Calculated properties

Q: What does HSE06 give for CdAg2I4 in I-42m?
A: The computed Eg (direct) is 2.943 eV.

Q: What does HSE06 give for MgZnSe2 in P-4m2 (P = 6 GPa)?
A: The computed Eg (direct) is 3.273 eV.

Q: What does r²SCAN give for BeZnSeTe in Pmm2 (+1.5% uniaxial strain along [001], other dimensions held)?
A: The computed Eg (direct) is 1.893 eV.

Q: What does r²SCAN give for beta-cristobalite-type germanium dioxide in I-42d?
A: The computed Eg (direct) is 4.696 eV.
Measurements on GeO2 (rutile, P42/mnm) find a band gap of 4.68 eV (10 K, optical absorption).

Q: What does HSEsol give for LiScPtSn in F-43m (ε_biax = +2% in the (001) plane)?
A: The computed Eg (direct) is 1.663 eV.

Q: What does HSE06 give for Zn2Si2PAs3 in C2 (ε_biax = +1% in the (001) plane)?
A: The computed Eg (direct) is 1.847 eV.

Q: What does evGW@r2SCAN give for Al5N2P3 in R3m?
A: The computed Eg (direct) is 1.270 eV.

Q: What does GW (G0W0 from r2SCAN) give for lanthanum oxybromide in P4/nmm?
A: The computed Eg (direct) is 6.907 eV.
Measurements on it find an optical gap of 5.35 eV (powder, diffuse reflectance edge).

Q: What does evGW0@r2SCAN give for Rb5AgSOTe in P4mm?
A: The computed Eg (direct) is 3.252 eV.

Q: What does optB86b-vdW give for HfTa2WO10 in P4mm ([110]–[001] shear strain: +5.4%)?
A: The computed Eg (direct) is 2.115 eV.

Task: estimate the LDA result for Al2BPAs2 in P3m1 (under biaxial strain of +1% in the (0001) plane, other dimensions fixed).
Answer: computed Eg (direct) 0.348 eV

Task: estimate the optB88-vdW result for ScMoN3 in Ama2 (ε_biax = +4.5% in the (100) plane).
Answer: computed Eg (direct) 1.386 eV

Task: estimate the DD-r2SCANH+SOC result for BaYCuSe3 in Cmcm (ε_biax = -3% in the (001) plane).
Answer: computed Eg (direct) 2.220 eV

Q: What does SCAN give for TlCu2InCl6 in R-3 (P = 4 GPa)?
A: The computed Eg (direct) is 2.066 eV.

Task: estimate the M06 result for BaAgP in P-6m2 (-4.5% axial strain in the [0001] direction).
Answer: computed Eg (direct) 2.135 eV

Task: estimate the r2SCAN-L result for CsMgN3O6 in R3.
Answer: computed Eg (direct) 2.861 eV